tetragonal Co2 Ga3 Pt1 (space group P4/mmm, #123)
functional: RPA@r²SCAN
remark: doubtful: it includes the strain energy of another functional's geometry
E$_{form}$: -0.34 eV/atom

trigonal Hg6 Mg2 S5 Se3 (space group P3m1, #156), +1.2% biaxial strain parallel to (11$\bar{2}$0)
functional: MACE-MPA-0+D3(BJ) (machine-learned potential)
volume: 26.7 A^3/atom

K2LaNb5O15 (space group P4/mbm), -3.6% biaxial strain in the (001) plane
functional: r2SCAN
computed minimum vertical band gap: 2.647 eV

monoclinic Hg1 N2 (space group C2/m, #12), P = 2 GPa
functional: r2SCAN
computed band-gap energy: 0.00 eV

orthorhombic Co5 Fe1 Ni6 (space group Immm, #71)
functional: PBEsol
E$_{form}$: 0.13 eV/atom

hexagonal TiB$_{2}$, +3.6% strain applied along the [11$\bar{2}$0] axis
functional: r2SCAN
average transverse strain: -0.437 %

monoclinic C5 Fe1 O5 (space group C2/c, #15)
functional: rVV10
volume: 15.2 A^3/atom
experimental value: volume 16.01 Å³/atom (diffraction)

Ni3Si4 (space group C2/m), +2.4% biaxial strain in the (010) plane
functional: SevenNet-l3i5 (machine-learned potential)
volume: 12.8 A^3/atom